{"compound": "β-AgI", "space_group": "P63mc", "method": "DFT-PBE", "remark": "without LO-TO splitting", "top optical phonon [cm-1]": 118, "experiment": "AgI (P63mc): highest zone-centre phonon = 112 cm⁻¹ (nanostructure, Raman scattering)"}
{"compound": "spinel CuCo₂S₄", "system": "at 5 GPa", "method": "DFT-PBEsol", "remark": "without LO-TO splitting", "top optical phonon [cm-1]": 438}
{"compound": "HgZnSTe", "space_group": "P3m1", "method": "Stillinger-Weber (force field)", "remark": "without LO-TO splitting", "top optical phonon [cm-1]": 400}
{"compound": "LiLaIn₆", "space_group": "No. 123", "method": "DFT-PBEsol", "remark": "doubtful: the k-mesh, or the interpolation on it, may be too coarse; without LO-TO splitting", "top optical phonon [cm-1]": 220}